We ran revPBE0 on In4P3Bi in P-43m and found that its calculated Eg^dir is 0.832 eV.
We ran r2SCANh on SiSSe in Cmmm (P = 8 GPa) and found that its calculated Eg^dir is 2.208 eV.
When Al4PSb3 in Amm2 is calculated with LDA, the calculated Eg^dir is 0.321 eV.
We ran HSE06 on Li2BaCaSb2 in P-3m1 and found that its calculated Eg^dir is 1.303 eV.
When ScInSe2 in P6_3/mmc (under biaxial strain of -1% in the (0001) plane) is calculated with evGW@r2SCAN, the calculated Eg^dir is 2.549 eV.
When AgAlS2 in P-4m2 (P = 0.5 GPa) is calculated with HSE06, the calculated Eg^dir is 2.717 eV. In experiments on AgAlS2 (I-42d) at ambient pressure, the band gap is 3.13 eV (single crystal, room-temperature gap).
We ran r2SCAN on cubic perovskite CsCaBr3 in Pm-3m (+1% uniaxial strain parallel to [001]) and found that its calculated Eg^dir is 5.422 eV.
When MgAl2SeS2Te in P1 is calculated with mBJ, the calculated Eg^dir is 3.404 eV.
We ran MN12-SX on K3TaS2Se2 in Fmm2 (on the lattice of Rb3TaS2Se2) and found that its calculated Eg^dir is 2.944 eV.
We ran GLLB-SC on Rb2CsRhF6 in Fm-3m and found that its calculated Eg^dir is 4.297 eV.
When Ca5AsP7 in Cm is calculated with WC, the calculated Eg^dir is 1.030 eV.
When KTe in Pbam is calculated with revPBE0, the calculated Eg^dir is 2.319 eV.
We ran HSE06 on K5BrI4 in I4/mmm and found that its calculated Eg^dir is 4.908 eV.
We ran r2SCAN+D3(BJ) on 2H-WSe2 in P6_3/mmc (+1.8% shear, axes [11-20] and [0001]) and found that its calculated Eg^dir is 1.607 eV. In experiments on unstrained WSe2 (P63/mmc), the smallest direct gap is 1.62 eV (300 K, piezoreflectance).
When Li3SbTe4 in I-42m is calculated with HSE12s, the calculated Eg^dir is 1.681 eV.
When YTlGeCl6 in P312 (in the unit cell of YTlGeBr6) is calculated with PBEsol, the calculated Eg^dir is 3.807 eV.
When Cs2Na2HgSb2 in R-3m is calculated with DD-PBE0, the calculated Eg^dir is 1.650 eV.
When AlGaSSe2 in R3m is calculated with HSE06+D3, the calculated Eg^dir is 2.648 eV.
When CoI3 in R-3 (at 4.5 GPa) is calculated with DD-r2SCANH, the calculated Eg^dir is 1.512 eV.
When PSeCl in R3m is calculated with HSE06+D3(BJ), the calculated Eg^dir is 1.511 eV.
We ran PBEsol on PtS in P42/mmc (+2% uniaxial strain along [100], other dimensions held) and found that its calculated Eg^dir is 0.404 eV. In experiments on unstrained PtS (tetragonal, B17, P42/mmc), the optical gap is 0.8 eV (polycrystal).
We ran PBE0 on Li2O in Pnma (+1.2% biaxial strain in the (001) plane) and found that its calculated Eg^dir is 8.093 eV.
When Cd2Mg2SeTe3 in P3m1 is calculated with HSE06, the calculated Eg^dir is 2.020 eV.
We ran GW (G0W0 from r2SCAN) on Na3In2GaO6 in P-31m (-2% uniaxial strain along [0001]) and found that its calculated Eg^dir is 4.347 eV.
We ran HSE06 on MoN2 in P-6m2 (under biaxial strain of +0.75% in the (0001) plane) and found that its calculated Eg^dir is 1.739 eV.
We ran HSE06 on LuScIn2N4 in I4/mmm (at 8 GPa) and found that its calculated Eg^dir is 1.685 eV.
When Pb2Sn2SeTe3 in R3m (under biaxial strain of -0.5% in the (0001) plane) is calculated with PBEsol0, the calculated Eg^dir is 1.013 eV, the strain-induced change in total energy is 0.407 meV per atom and the average in-plane stress (tensile positive) is -0.389 GPa.
When Al4P2AsSb in Amm2 (under biaxial strain of +0.75% in the (001) plane) is calculated with HSE12, the calculated Eg^dir is 1.496 eV.
We ran HSE06 on Cs2TlInI4 in P2/m and found that its calculated Eg^dir is 3.417 eV.
We ran DSH on Al3PAs2 in P3m1 (uniaxially strained by +2% along [1-100], zero transverse strain) and found that its calculated Eg^dir is 2.896 eV.
We ran LAK on Al5As4Sb in R3m and found that its calculated Eg^dir is 1.593 eV.
We ran rSCAN on NaAlS2 in P-3m1 and found that its calculated Eg^dir is 3.733 eV.